Simulation summary

crystal, symmetry, system, experimental value, theory, remark, result
tetragonal PtCoNi₂Si₂, No. 99, -, -, vdW-DF2, -, volume 13.1 Å³ per atom
rhombohedral ScCrAs₂, No. 166, -, -, SevenNet-l3i5 (machine-learned potential), -, shear modulus (Hill average) 38.21 GPa; Young's modulus (Hill average) 96.59 GPa; elastic constant C11 135.4 GPa; elastic constant C12 48.13 GPa; elastic constant C13 50.83 GPa; elastic constant C33 72.49 GPa
orthorhombic IrFe₃Ru₅, No. 44, -, -, DFT-HSE06, -, net moment 0.82 μB per atom
Ti5V7, P-3m1, -, -, PET-OMat-S (machine-learned potential), -, volume 15.2 Å³ per atom
monoclinic Rh₄CoNi₅, No. 12, -, -, r2SCAN+rVV10, -, theoretical band gap 0.00 eV
tetragonal HfRu₂Si₂, No. 139, -, -, DFT-PBEsol, -, density of states within about 0.2 eV of the Fermi level 0.362 states/eV per atom; shear modulus (Hill average) 84.03 GPa; Young's modulus (Hill average) 222.4 GPa; elastic constant C11 314.4 GPa; elastic constant C12 164.9 GPa; elastic constant C13 149.0 GPa
orthorhombic TaCo, No. 63, "(110) surface plane, 12.7 Å thick", -, r2SCAN+SOC, doubtful: it includes the strain energy of another functional's geometry, surface energy 2.79 J/m²
Ta2NbO6, P42/mnm, "neutral Nb vacancy, 36-atom cell, from the pure elements", -, DFT-r2SCAN, -, defect formation energy 0.57 eV
tetragonal Fe₄Co₃, No. 139, -, -, DFT-r2SCAN, -, volume 11.5 Å³ per atom
hexagonal RhCo₃, No. 194, "point defect Ir_{Co}, substituted fraction x = 1/18", -, PBEsol+DMFT, -, largest lasting moment of a d shell in the paramagnet 0.802 μB; largest instantaneous moment of a d shell 1.650 μB
orthorhombic Ta₃Nb₂Pt, No. 65, -, -, MACE-MPA-0 (machine-learned potential), -, shear modulus (Hill average) 69.91 GPa; Young's modulus (Hill average) 190.1 GPa; highest zone-centre vibration of the computed cell 212.7 cm⁻¹; Poisson's ratio (Hill average) 0.360; longitudinal speed of sound in a polycrystal 4.703 km/s; transverse speed of sound in a polycrystal 2.202 km/s
AcZn2PN4, I-42m, "neutral P-on-Zn antisite, 32-atom cell, from the pure elements", -, MACE-MPA-0 (machine-learned potential), -, defect formation energy 1.54 eV
monoclinic Pb₄S₃Te, No. 8, "neutral point defect V_{S} (4-fold site), 32 atoms per supercell, pure elements as reference", -, DFT-HSE06, doubtful: it includes the strain energy of another functional's geometry, defect formation energy 2.13 eV
trigonal Ga₂AlAs₃, No. 157, "(10-10) surface plane, 6.0 Å thick", -, DFT-r2SCAN, -, surface energy 0.76 J/m²
MoO₃-II, No. 11, "point defect Fe_{Mo}, substituted fraction x = 1/8", "undoped MoO3 (orthorhombic, Pnma): band gap 3.03 eV (powder, UV-vis diffuse reflectance)", HISS, -, theoretical widest gap near the Fermi level 3.167 eV; theoretical gap between filled and empty levels 3.167 eV; net spin moment of the cell 4 μB; largest spin moment on one atom 4.106 μB
trigonal Zr₃SSe₃Te₂, No. 156, -, -, HSE12s, -, density of states within about 0.4 eV of the Fermi level 0.150 states/eV per atom